We ran DFT-r2SCAN on Sn₄Ge₇Si [No. 156] and found that its lattice constant a is 4.201 Å and its lattice constant c is 20.83 Å.
When a Cr-on-Nb substitution in NbP (niobium phosphide) [No. 187] (doped with 25% chromium and biaxially strained by +1.5% in the (0001) plane) is calculated with DFT-PBEsol, the lattice constant a is 3.340 Å, the lattice constant c is 3.163 Å, the mean distance from the doped site to its 6 nearest neighbours is 2.458 Å and the change in volume per atom is -3.652 %.
When a Cl-on-O substitution (next to 3 Mg and 1 Zn) in ordered Mg₀.₅Zn₀.₅O [No. 156] (1 of 16 replaced) is calculated with DFT-PBE, the lattice constant a is 3.345 Å, the lattice constant c is 10.66 Å, the mean distance from the doped site to its 4 nearest neighbours is 2.389 Å and the change in volume per atom is 5.171 %.
When an Al-on-Si substitution (site 1 of 2) in HfNbSi₂O₈ [No. 119] (1 of 6 replaced) is calculated with DFT-PBE, the lattice constant a is 6.600 Å, the lattice constant c is 6.011 Å, the mean distance from the doped site to its 4 nearest neighbours is 1.739 Å and the change in volume per atom is 0.053 %.
When a P-on-C substitution (site 2 of 3) in Ti₈C₅ [No. 166] (1 of 10 replaced) is calculated with DFT-PBEsol, the lattice constant a is 6.186 Å, the lattice constant c is 14.81 Å, the mean distance from the doped site to its 6 nearest neighbours is 2.307 Å and the change in volume per atom is 4.282 %.
We ran DFT-PBE on CoNi₂Si₆ [No. 71] and found that its lattice constant a is 3.822 Å, its lattice constant b is 5.382 Å, its lattice constant c is 11.47 Å, its density is 4.855 g/cm³, its mean distance to the nearest neighbour is 2.325 Å and its shortest distance between two atoms is 2.317 Å.
When TiMo [No. 12] is calculated with DFT (LDA), the lattice constant a is 9.925 Å, the lattice constant b is 3.094 Å, the lattice constant c is 6.331 Å, the density is 7.879 g/cm³, the mean distance to the nearest neighbour is 2.634 Å and the β of the conventional cell is 110.7 °.
When ZnCd₂Se₂Te [No. 156] is calculated with DFT-r2SCAN, the lattice constant a is 4.334 Å and the lattice constant c is 10.61 Å.
When C3Si2 [R3m] is calculated with DFT-PBEsol, the lattice constant a is 2.991 Å and the lattice constant c is 37.52 Å.
When a Sn-on-Sb substitution in ordered AlP₀.₅Sb₀.₅ [No. 160] (1 of 7 replaced) is calculated with DFT-PBEsol, the lattice constant a is 4.078 Å, the lattice constant c is 20.46 Å, the mean distance from the doped site to its 4 nearest neighbours is 2.588 Å and the change in volume per atom is -0.287 %.
When a Ga-on-Si substitution in β-NaFeO2-type magnesium silicon nitride (1 of 8 replaced) is calculated with DFT-PBEsol, the lattice constant a is 5.339 Å, the lattice constant b is 6.487 Å, the lattice constant c is 5.020 Å, the mean distance from the doped site to its 4 nearest neighbours is 1.915 Å and the change in volume per atom is 1.979 %.
We ran DFT-PBE on calcite-type scandium borate and found that its lattice constant a is 4.801 Å and its lattice constant c is 15.47 Å. In experiments on it, a = 4.75, c = 15.27 Å (calcite type).
We ran DFT-PBEsol on a (010)-oriented slab of CoNiSi₂ (with a thickness of about 12 Å, orientation given in the ordered crystal's own axes) and found that its lattice constant a is 3.117 Å, its lattice constant b is 5.182 Å, its mean distance to the nearest neighbour is 2.233 Å and its height between the outermost atoms is 10.50 Å.
When HfCl₄ (hafnium tetrachloride) [No. 13] is calculated with PBE+D3(BJ), the lattice constant a is 6.312 Å, the lattice constant b is 7.385 Å, the lattice constant c is 6.176 Å, the density is 3.900 g/cm³, the mean distance to the nearest neighbour is 2.376 Å and the β of the conventional cell is 108.7 °. In the lab, it shows a = 6.327, b = 7.377, c = 6.2 Å (diffraction, on the paper's own axes) and a density of 3.9 g/cm³.
When ordered In₀.₅Ga₀.₅S [No. 186] is calculated with r2SCAN+D3(BJ), the lattice constant a is 3.713 Å, the lattice constant c is 16.01 Å, the density is 4.319 g/cm³, the mean distance to the nearest neighbour is 2.428 Å and the mean spacing of the layers is 8.006 Å.
We ran DFT-PBEsol on ordered NbW₀.₅Mo₀.₅ [No. 65] and found that its lattice constant a is 3.194 Å, its lattice constant b is 4.542 Å, its lattice constant c is 9.024 Å, its density is 11.81 g/cm³, its mean distance to the nearest neighbour is 2.759 Å and its shortest distance between two atoms is 2.754 Å.
When In₂AlSb₃ [No. 156] is calculated with DFT-PBEsol, the lattice constant a is 4.529 Å, the lattice constant c is 11.07 Å, the density is 5.253 g/cm³, the mean distance to the nearest neighbour is 2.741 Å and the shortest distance between two atoms is 2.664 Å.
We ran DFT-PBEsol on SiRu [P4/mmm] (under -0.8% of biaxial strain in the (001) plane) and found that its lattice constant a is 2.886 Å and its lattice constant c is 2.926 Å.
We ran DFT-PBEsol on γ-H₂CdO₂ and found that its lattice constant a is 6.571 Å, its lattice constant b is 10.05 Å and its lattice constant c is 3.431 Å. Measurements on it find b = 10.223 Å (X-ray diffraction, on the paper's own axes).
When a Se-on-Br substitution in Th₂N₂BrCl [No. 11] (1 of 4 replaced) is calculated with DFT-r2SCAN, the lattice constant a is 7.308 Å, the lattice constant b is 4.092 Å, the lattice constant c is 8.190 Å, the mean distance from the doped site to its 18 nearest neighbours is 3.547 Å and the change in volume per atom is -0.819 %.
When ordered Mg₀.₄Cd₀.₆Te [No. 160] is calculated with DFT-PBEsol, the lattice constant a is 4.582 Å, the lattice constant c is 55.91 Å, the density is 5.017 g/cm³, the mean distance to the nearest neighbour is 2.798 Å and the shortest distance between two atoms is 2.788 Å.
When Al substituting for Ti (site 1 of 2) in HfZrTi2O8 [Cm] (1 in 6) is calculated with DFT-r2SCAN, the lattice constant a is 10.80 Å, the lattice constant b is 3.888 Å, the lattice constant c is 7.745 Å, the mean distance from the doped site to its 6 nearest neighbours is 1.916 Å and the change in volume per atom is -0.897 %.
When PtNi₃ [No. 12] is calculated with DFT-PBE, the lattice constant a is 8.950 Å, the lattice constant b is 5.167 Å, the lattice constant c is 4.468 Å, the density is 12.62 g/cm³, the mean distance to the nearest neighbour is 2.538 Å and the β of the conventional cell is 108.9 °.
When a S-on-P substitution (9-fold site) in PdCuP [No. 189] (16.7% S substitution) is calculated with DFT-r2SCAN, the lattice constant a is 6.215 Å, the lattice constant c is 3.695 Å, the mean distance from the doped site to its 9 nearest neighbours is 2.585 Å and the change in volume per atom is 1.357 %.